We ran r²SCAN+D4 on trigonal Sc₆AsTe₇I₇ (P321, #150) and found that its mass per unit volume is 4.71 g/cm^3 and its decomposition energy ΔEd (compound minus competing phases) is 34 meV atom⁻¹.
We ran r²SCAN+D4 on rhombohedral Hg₃Bi₂Sb₂ (R3̄m, #166) and found that its shear modulus of elasticity is 12 GPa and its Young's modulus of elasticity is 32 GPa.
We ran r2SCAN on monoclinic YBiW₂O₉ (C2/c, #15) and found that its formation energy is -2.48 eV atom⁻¹.
When rhombohedral Ca₇Zn₈Os(CO₃)₁₆ (R3̄, #148) is calculated with HSE06, the calculated energy gap including spin-orbit interaction is 2.63 eV.
We ran r2SCAN on the (111) surface of ScGe2 (Cmcm) (another cut) and found that its E_surf is 1.14 J m⁻².
We ran r2SCAN on monoclinic CaTbGe₃(001) surface (P2₁/m, #11) and found that its E_surf is 0.50 J m⁻².
When orthorhombic AgBiCuSbS₄ (Pmn2₁, #31) is calculated with r²SCAN+D4, the bulk modulus B is 46 GPa.
When ThNiRhGa2 (P4/nmm) is calculated with r2SCAN, the shear modulus of elasticity is 47 GPa and the Young's modulus of elasticity is 127 GPa.
When triclinic Pt₈Ge₅As₃Se₈ (P1, #1) is calculated with r2SCAN, the mean atomic volume is 18.9 Å3/atom.
When monoclinic RbK₂NaMg₆Sn₂O₁₂ (C2/m, #12) is calculated with r²SCAN+rVV10, the mass per unit volume is 4.53 g/cm^3, the decomposition energy ΔEd (compound minus competing phases) is 61 meV atom⁻¹ and the cohesive energy is 4.72 eV atom⁻¹.
When rhombohedral CsNa₂P₁₁ (R32, #155) is calculated with r2SCAN, the shear modulus of elasticity is 8 GPa and the Young's modulus of elasticity is 20 GPa.
When orthorhombic AgSc₂₃Te₁₂S₂₄ (Pmm2, #25) is calculated with HSEsol, the calculated band gap is 0.00 eV.
When neutral Vac_N in orthorhombic RaHfN₂ (Pna2₁, #33) is calculated with r2SCAN (remark: unsure), the change in total supercell magnetisation on introducing a vacancy is 0.00 Bohr magnetons.
When tetragonal YMg₅Ge (I4/mmm, #139) is calculated with r2SCAN, the shear modulus of elasticity is 27 GPa and the Young's modulus of elasticity is 69 GPa.
When neutral Vac_Fe in rhombohedral MnFe₅Si₄ (R3̄m, #166) is calculated with r2SCAN, the change in total supercell magnetisation on introducing a vacancy is -1.21 Bohr magnetons.
We ran r2SCAN on tri-α-PbO2-type ZnTa₂O₆ and found that its mean atomic volume is 11.4 Å3/atom. In the lab, ZnTa2O6 (Pbcn) shows a volume of 11.32 Å³/atom (diffraction).